DFT (r2SCAN) run on CaMgCo2Al8 in Cmmm, -1% (001) biaxial strain finished: density of states within about 0.4 eV of the Fermi level = 0.263 states/eV per atom
DFT (r2SCAN) run on PbGe5C2 in P3m1, at 1.5 gigapascals finished: density of states within about 0.4 eV of the Fermi level = 0.169 states/eV per atom
DFT (LDA) run on Co3Pt2Cu3Al8 in Pmm2 finished: density of states within about 0.4 eV of the Fermi level = 0.420 states/eV per atom
GFN1-xTB (tight binding) run on W2MoNbS8 in P3m1 finished: density of states within about 0.4 eV of the Fermi level = 0.252 states/eV per atom
MS2 run on potassium trifluorocobaltate(II) (KCoF3) in P4/mmm finished: density of states within about 0.4 eV of the Fermi level = 0.700 states/eV per atom, largest spin moment on one atom = 2.646 μB [expt.: ordered moment = 3.33 μB (powder, for Co, neutron diffraction)]
PBE+D3(BJ) run on GaB5N5P in P3m1 finished: density of states within about 0.4 eV of the Fermi level = 0.260 states/eV per atom
DFT (r2SCAN) run on TiMoNi2Si2 in Pmc2_1 finished: density of states within about 0.4 eV of the Fermi level = 0.582 states/eV per atom
revPBE run on PdPt2Te3 in Cmc2_1, +2% (001) biaxial strain, out-of-plane dimension fixed finished: density of states within about 0.4 eV of the Fermi level = 0.587 states/eV per atom
DFT (PBEsol) run on Ti2Pt2GeSi in Pmn21, +1% uniaxial strain along [010], other dimensions held (remark: doubtful: the average over energy may be far from the value at the Fermi level itself, and can even change the other way) finished: density of states within about 0.4 eV of the Fermi level = 0.447 states/eV per atom
DFT (PBEsol) run on Ge2Sn9C in P3m1 finished: density of states within about 0.4 eV of the Fermi level = 0.274 states/eV per atom
DFT (PBEsol) run on TiVO4 in P-42_1m, uniaxial strain ε = -3% along [110] finished: density of states within about 0.4 eV of the Fermi level = 0.372 states/eV per atom, spin polarisation near the Fermi level = 83.44 %, largest spin moment on one atom = 0.838 μB, energy relative to the unstrained cell = 10.79 meV/atom, uniaxial stress, positive in tension = -11.35 GPa
DFT (PBEsol) run on vanadium(IV) sulfide (VS2) in Pbcn finished: density of states within about 0.4 eV of the Fermi level = 0.639 states/eV per atom, energy relative to the P42/mnm structure = -60.65 meV/atom
rev-vdW-DF2 run on NbW3S8 in Pmm2 finished: density of states within about 0.4 eV of the Fermi level = 0.234 states/eV per atom
DFT (PBEsol) run on CrGa4 in C2/m, -2% (001) biaxial strain finished: density of states within about 0.4 eV of the Fermi level = 0.496 states/eV per atom, largest spin moment on one atom = 2.368 μB
rev-vdW-DF2 run on Al3B3N5As in P3m1, keeping the Ga3B3N5As lattice (remark: doubtful) finished: density of states within about 0.4 eV of the Fermi level = 0.075 states/eV per atom
rSCAN run on HfNb5N6 in P-6m2 finished: density of states within about 0.4 eV of the Fermi level = 0.221 states/eV per atom
DFT (PBE) run on Si6CGe5 in P3m1, at 6 gigapascals finished: density of states within about 0.4 eV of the Fermi level = 0.088 states/eV per atom
WC run on Mo5TiN6 in P-3m1, keeping the Hf5TiN6 lattice finished: density of states within about 0.4 eV of the Fermi level = 0.795 states/eV per atom
DFT (LDA) run on HfTi3Si4 in Pm finished: density of states within about 0.4 eV of the Fermi level = 0.371 states/eV per atom
r2SCAN+rVV10 run on Ti2CoAuP2 in Pmn21 finished: density of states within about 0.4 eV of the Fermi level = 0.676 states/eV per atom
PBE+D3(BJ) run on Hf3Zr2Se6Te4 in P3m1 finished: density of states within about 0.4 eV of the Fermi level = 0.245 states/eV per atom
DFT (PBEsol) run on Si3C in P3m1, +2.4% (0001) biaxial strain finished: density of states within about 0.4 eV of the Fermi level = 0.181 states/eV per atom, energy relative to the unstrained cell = 9.216 meV/atom, mean in-plane stress, positive in tension = 4.793 GPa
revPBE run on TiNbSi4 in Pmma finished: density of states within about 0.4 eV of the Fermi level = 0.363 states/eV per atom
DFT (PBEsol) run on Hf5ZrN6 in C2/m finished: density of states within about 0.4 eV of the Fermi level = 0.297 states/eV per atom
DFT (LDA) run on Zr2CN in C2/m, uniaxial strain ε = -2.4% along [010] finished: density of states within about 0.4 eV of the Fermi level = 0.283 states/eV per atom, uniaxial stress, positive in tension = -10.33 GPa
DFT (PBEsol) run on Ta5TiC3Si3 in Cm, -0.75% (001) biaxial strain finished: density of states within about 0.4 eV of the Fermi level = 0.423 states/eV per atom, energy relative to the unstrained cell = 1.559 meV/atom, mean in-plane stress, positive in tension = -2.438 GPa
rev-vdW-DF2 run on ordered Ta0.5Nb0.5N in Pm, uniaxial strain ε = +1% along [100] finished: density of states within about 0.4 eV of the Fermi level = 0.136 states/eV per atom
DFT (r2SCAN) run on SnSi5C3Ge3 in P3m1 finished: density of states within about 0.4 eV of the Fermi level = 0.260 states/eV per atom
SCAN run on IrNi2Cu in Pmmm finished: density of states within about 0.4 eV of the Fermi level = 1.172 states/eV per atom, spin polarisation near the Fermi level = -14.70 %, largest spin moment on one atom = 0.421 μB
DFT (PBE) run on CrTi6C4Al in P-6m2 finished: density of states within about 0.4 eV of the Fermi level = 0.445 states/eV per atom, spin polarisation near the Fermi level = 5.97 %, largest spin moment on one atom = 2.519 μB
DFT (PBEsol) run on TaSiCSn in P3m1 finished: density of states within about 0.4 eV of the Fermi level = 0.708 states/eV per atom
DFT (r2SCAN) run on ordered CuTe0.5Se0.5 in P3m1 finished: density of states within about 0.4 eV of the Fermi level = 0.330 states/eV per atom